Computed values

| compound | symmetry | method | incompressibility [GPa] | measured |
|---|---|---|---|---|
| PbCaS₂ | I4₁/amd, No. 141 | r2SCAN | 59 | - |
| KAuAl2Te4 | I41/acd | r2SCAN | 23 | - |
| AlB2-type ZrB2 | P6/mmm | r2SCAN | 243 | bulk modulus 240.1 GPa (single crystal, 300 K, rectangular parallelepiped resonance) |
| Zn₃Ag | Pmmn, No. 59 | r2SCAN | 102 | - |
| WMoTe2S2 | Pmc21 | r2SCAN+rVV10 | 52 | - |
| Sc3NbP4 | P63/mmc | PBEsol | 124 | - |
| MgSc₄B₄ON₂ | P3̄m1, No. 164 | r2SCAN | 183 | - |
| Li₂B₄O₇ | I4₁cd, No. 110 | r2SCAN | 41 | - |
| Ni6Zr7S14 | P3 | r2SCAN | 105 | - |
| W₂Ta | P3̄c1, No. 165 | r2SCAN | 270 | - |
| LiNiSi | Pnma | r2SCAN | 97 | - |
| CrO₂ | Pbcn, No. 60 | r2SCAN+rVV10 | 248 | CrO2 (P42/mnm): bulk modulus 235 GPa (powder, high-pressure X-ray diffraction) |
| SnIn₂Te₂Se₂ | P3̄m1, No. 164 | r2SCAN+rVV10 | 27 | - |
| BaCoS₂O₈ | C2/m, No. 12 | r2SCAN+U | 54 | - |
| Ga₃Co₈Fe₄Si | R3̄m, No. 166 | r2SCAN | 213 | - |
| BiBr₃ | R3̄c, No. 167 | r2SCAN | 19 | - |
| Be₂CuBS₄ | Pmn2₁, No. 31 | r2SCAN | 108 | - |
| Bi₄SnSb₄Se | I4, No. 79 | r2SCAN+rVV10 | 42 | - |
| PdNi₃As₄ | P3̄m1, No. 164 | r2SCAN | 145 | - |
| TiZrMnK₆O₄F₈ | C2/m, No. 12 | r2SCAN+rVV10 | 73 | - |
| YSi3O | P-3m1 | r2SCAN | 106 | - |
| ZrTe₂Se | P2₁/m, No. 11 | r2SCAN+D4 | 26 | - |
| ZnCd₃Au₄ | Cmmm, No. 65 | r2SCAN | 111 | - |
| tetragonal CaSi₂ | - | r2SCAN | 66 | - |
| PtLa | Cmcm, No. 63 | r2SCAN | 89 | - |
| AuSi | Pmma, No. 51 | r2SCAN | 110 | - |
| Al₅Zr₂Si | P2₁/m, No. 11 | r2SCAN | 114 | - |
| TiOF | Pmn2₁, No. 31 | r2SCAN | 153 | - |
| SnZn₂S₄ | I4̄2m, No. 121 | r2SCAN | 42 | - |
| ThMgSe₃ | Cmcm, No. 63 | r2SCAN | 70 | - |
| rock-salt MgS | Fm-3m | r2SCAN | 80 | bulk modulus 78.9 GPa (powder, high-pressure equation of state) |
| Sb₃AsO₆ | P2₁, No. 4 | r2SCAN+rVV10 | 28 | - |